Benchmark for PrAs (Fm-3m)

Volume: calculated: PBE+D3 27.26 Å³/atom; PBE0 28.12 Å³/atom; RPBE 28.97 Å³/atom; HSE06 hybrid DFT 28.08 Å³/atom; BEEF-vdW 28.51 Å³/atom; BLYP 29.72 Å³/atom; MS2 27.43 Å³/atom; DFT (PBE) 28.22 Å³/atom; HSEsol 27.33 Å³/atom; DFT-LDA 26.41 Å³/atom; revPBE+D3 26.94 Å³/atom; r2SCAN meta-GGA 28.24 Å³/atom; r2SCANh 28.28 Å³/atom; rVV10 28.78 Å³/atom | lab: 26.96 Å³/atom (diffraction)